First-principles data

| Compound | Symmetry | System | measured | Method | Remark | Compression modulus [GPa] |
|---|---|---|---|---|---|---|
| W$_{3}$Ir$_{2}$Ni | No. 123 | - | - | HSE06 | - | 338 |
| CdHg2S2Se | R3m | - | - | PET-OMAD-S (machine-learned potential) | - | 55 |
| Hg$_{4}$S$_{2}$SeTe | No. 156 | - | - | Stillinger-Weber (force field) | - | 55 |
| Ag$_{7}$In | No. 225 | - | - | r²SCAN | - | 99 |
| La$_{2}$IrO$_{5}$ | No. 87 | - | - | MACE-MPA-0 (machine-learned potential) | - | 122 |
| MgNi$_{5}$Sn | No. 123 | - | - | PBEsol | - | 147 |
| Zr2Fe2In | P4/mbm | - | - | MACE-MPA-0 (machine-learned potential) | - | 91 |
| ScPtAuCu | Pmmm | on the lattice of ScPtNiCu | - | PBEsol | - | 289 |
| YNi$_{2}$TaO$_{6}$ | No. 146 | - | - | HSE06 | - | 169 |
| Mn$_{2}$FePtNi$_{2}$ | No. 99 | - | - | MACE-MPA-0 (machine-learned potential) | - | 158 |
| Y2PdMn3Ga4 | P-4m2 | - | - | PET-OMat-S (machine-learned potential) | - | 58 |
| W$_{2}$GaC | No. 194 | - | - | PET-OMAD-S (machine-learned potential) | - | 202 |
| MnBi2O6 | P-31m | - | - | PBEsol | not the ground state | 160 |
| Mg$_{2}$GeO$_{4}$ | No. 74 | - | Mg2GeO4 (Pnma): bulk modulus 120 GPa (Brillouin spectroscopy) | rigid-ion Morse (force field) | - | 151 |
| C10H4F2O2S | Pnma | - | - | r2SCAN+D3(BJ) | - | 12 |
| CaPtAs$_{2}$ | No. 63 | - | - | PET-OMat-S (machine-learned potential) | - | 83 |